| compound | space group | case | theory | result | experiment |
|---|---|---|---|---|---|
| Ca4S3Se | P4/mmm | at 0.5 GPa | LDA | computed minimum direct band gap 1.948 eV | - |
| Rb$_2$K$_3$AgO$_2$Te | Pmm2 | - | DD-RSH-CAM | computed minimum direct band gap 3.794 eV | - |
| Rb$_2$ScInBr$_6$ | R3 | cell parameters taken from K$_2$ScInBr$_6$ | r2SCAN | computed minimum direct band gap 2.402 eV | - |
| CsPbTlCl6 | P312 | -1% biaxial strain in the (11-20) plane | HISS | computed minimum direct band gap 3.657 eV | - |
| ScIn2AlN4 | I-4 | - | LDA | computed minimum direct band gap 2.074 eV | - |
| KGeO6I | P312 | +2.4% uniaxial strain along [1-100], other dimensions held | PBEsol0 | computed minimum direct band gap 5.528 eV; strain energy 5.473 meV atom⁻¹; tension-positive uniaxial stress 5.026 GPa | - |
| K$_2$CaTe$_2$ | Ibam | - | PBEsol | computed minimum direct band gap 2.461 eV | - |
| zincblende AlSb | - | (110) in-plane biaxial strain of -1.5% | DD-PBE0 | computed minimum direct band gap 2.080 eV | unstrained AlSb (F-43m): smallest direct gap 2.22 eV |
| lonsdaleite (C) | - | - | HSE06 | computed minimum direct band gap 6.354 eV | C (diamond, Fd-3m): smallest direct gap 7.2 eV (298 K) |
| LiLaSn$_2$O$_6$ | R3 | - | ωB97X | computed minimum direct band gap 9.219 eV | - |
| Zr$_3$Pd$_4$Sb$_4$ | I$\bar{4}$2m | - | DD-r2SCANH | computed minimum direct band gap 1.367 eV | - |
| Au$_2$Al$_2$S$_2$TeSe | P1 | - | PBEsol | computed minimum direct band gap 1.575 eV | - |
| Cd$_2$Sn$_2$AsBiSb$_2$ | C2 | cell parameters taken from Zn$_2$Sn$_2$AsBiSb$_2$ | HSE12s | computed minimum direct band gap 0.290 eV | - |
| InS | Pnnm | (001) in-plane biaxial strain of +0.5% | PBEsol | computed minimum direct band gap 1.505 eV | unstrained InS (orthorhombic, Pnnm): smallest direct gap 2.58 eV (single crystal, 10 K, optical absorption) |
| BaLuAgSe3 | Cmcm | - | PBEsol | computed minimum direct band gap 1.460 eV | - |
| Cs2SnCd2Te4 | C2/m | on the lattice of Rb2SnCd2Te4 | DSH | computed minimum direct band gap 2.071 eV | - |
| K$_2$H$_6$GeO$_6$ | R$\bar{3}$ | cell parameters taken from K$_2$H$_6$PbO$_6$ | Hartree-Fock | computed minimum direct band gap 14.51 eV | - |
| Mg$_7$S$_3$SeTe$_3$ | R3m | - | HSE06 | computed minimum direct band gap 2.200 eV; hole effective mass (harmonic mean over directions) 0.512 mₑ | - |
| SrZn$_2$O$_3$ | Immm | (001)-plane biaxial strain: -4.5%, cell clamped out of plane | RS-DDH | computed minimum direct band gap 4.488 eV | - |
| Ca2SSe | R-3m | +0.75% biaxial strain in the (0001) plane | r2SCANh | computed minimum direct band gap 4.074 eV | - |
| Cs$_2$RbAsF$_6$ | Fm$\bar{3}$m | -0.8% axial strain in the [110] direction | HSE06 | computed minimum direct band gap 5.842 eV; strain energy 0.097 meV atom⁻¹; tension-positive uniaxial stress -0.184 GPa | - |
| orthorhombic CsPbBr$_3$ | - | -2.4% axial strain in the [100] direction | r2SCAN | computed minimum direct band gap 3.372 eV | - |
| BaMgBiH | P4/nmm | - | DD-r2SCANH | computed minimum direct band gap 1.911 eV | - |
| LiCu$_3$TiS$_4$ | P$\bar{4}$3m | - | HSE06 | computed minimum direct band gap 3.051 eV | - |